DFT results

| Crystal | Space group | Case | Theory | Remark | Cell volume per atom [Å3/atom] | experiment |
|---|---|---|---|---|---|---|
| intermetallic MnRu4Ga3 | R-3m | - | DFT-HSE06 | not the ground state | 13.5 | - |
| chalcopyrite CuBSe2 | I-42d | - | DFT-r2SCAN | - | 16.9 | - |
| Ba2IrO4 | I4/mmm | -0.5% uniaxial strain along [110] | TM | - | 15.3 | - |
| BiLaO2S | P3m1 | - | DFT-r2SCAN | - | 19.2 | - |
| magnesium zinc cadmium selenide Mg2ZnCdSe4 | Cm | - | DFT-PBEsol | - | 25.6 | - |
| lutetium bismuth oxide LuBiO3 | R-3 | under 4 GPa pressure | DFT-PBEsol | - | 14.1 | - |
| strontium phosphide SrP | P-6m2 | - | optB86b-vdW | - | 28.1 | SrP (P-62m): volume 28.14 Å³/atom (diffraction) |
| wurtzite boron monoarsenide | - | under 12 GPa pressure | DFT-PBEsol | - | 12.7 | BAs (F-43m) at ambient pressure: volume 13.63 Å³/atom (diffraction) |
| intermetallic BaRhAu2 | R-3m | - | BEEF-vdW | - | 26.2 | - |
| intermetallic Ba2ZnCd | Fm-3m | - | SevenNet-0 (machine-learned potential) | - | 37.2 | - |
| Pt4Pd6LiCu | I4/mmm | - | DFT-r2SCAN | - | 14.4 | - |
| tI16-B2CO | - | - | vdW-DF2 | - | 6.7 | - |
| Sr2SiF8 | C2/m | +1% axial strain in the [001] direction | DFT-r2SCAN | - | 14.2 | - |
| B2 RhAl | Pm-3m | - | DFT-PBEsol | - | 13.1 | - |
| BaSI | C2/m | - | PBEsol+D3 | - | 34.1 | - |
| Al4B2As3Sb3 | P3m1 | - | PET-OMat-S (machine-learned potential) | - | 23.5 | - |
| LiCsSeO4 | F-43m | - | r²SCAN+D4 | - | 19.0 | - |
| ScSF | P4/nmm | - | PET-OMat-S (machine-learned potential) | - | 14.0 | - |
| Ga2MgSe2Te2 | C2 | - | DFT-HSE06 | - | 29.1 | - |
| TiSeHI | R3m | - | HSE06+D3 | - | 18.3 | - |
| MgCd2Zn2S5 | Imm2 | - | PET-OMat-S (machine-learned potential) | - | 23.0 | - |
| Mo3Pb | Pm-3n | - | DFT-PBEsol | - | 16.8 | - |
| AlGa6AsSb6 | Imm2 | +0.5% axial strain in the [100] direction | HISS+SOC | - | 27.5 | - |
| intermetallic V2MoRh | P4/mmm | - | DFT-HSE06 | - | 13.7 | - |